Calculated properties

[r2SCAN] KAgO₂ (Pmmm): density = 4.75 g/cm³, energy above competing phases = -49 meV/atom, cohesive energy = 3.13 eV/atom
[r2SCAN] ScTc₂Si (Cmcm): density = 7.24 g/cm³, cohesive energy = 5.82 eV/atom, states at Fermi level = 0.97 per eV per atom
[r2SCAN+rVV10] LiAg2TaTe4 (P-42m): density = 6.36 g/cm³, energy above competing phases = 19 meV/atom, cohesive energy = 3.69 eV/atom
[r2SCAN] TlFe(SeO₄)₂ (P3̄m1): volume = 16 Å³/atom
[r2SCAN] Ti2CoB2 (Cmmm): shear modulus = 165 GPa, Young's modulus = 391 GPa
[r2SCAN] NbMnBe (Cmcm): volume = 13 Å³/atom
[PBE] zinc-blende HgSe(100) surface (F4̄3m): surface energy = 0.1 J/m2
[r2SCAN+rVV10] Rb₃Mn₆As₅ (P4mm): density = 4.82 g/cm³, cohesive energy = 3.32 eV/atom, states at Fermi level = 0.35 per eV per atom
[RPBE] MgNi₂Sb (Fm3̄m), compare: mixture: volume in RPBE = 15.25 Å³ per atom, formation energy in RPBE = -0.207 eV per atom; vs lab value: volume 13.84 Å³/atom (diffraction)
[PBE] FeF₄ (Im3̄): density = 2.73 g/cm³, cohesive energy = 3.83 eV/atom
[r2SCAN] VMnFe₄Si₂ (P4/mmm): density = 7.16 g/cm³, energy above competing phases = 44 meV/atom, cohesive energy = 4.76 eV/atom, states at Fermi level = 0.39 per eV per atom
[r2SCAN+U] AgCuMnO₄ (P2/m): energy of formation = -1.1 eV/atom
[r2SCAN] TiPdBe (Pnma): energy of formation = -0.5 eV/atom
[r2SCAN] Cs₂MnCrO₄ (I4̄): largest atomic moment = 3.82 μB, magnetisation = 0.23 T
[r2SCAN+rVV10] CaNbN₂ (R3̄m): volume = 12 Å³/atom
[r2SCAN+rVV10] Cu₂HgS₂ (C2/m): density = 6.58 g/cm³, energy above competing phases = 57 meV/atom, cohesive energy = 3.22 eV/atom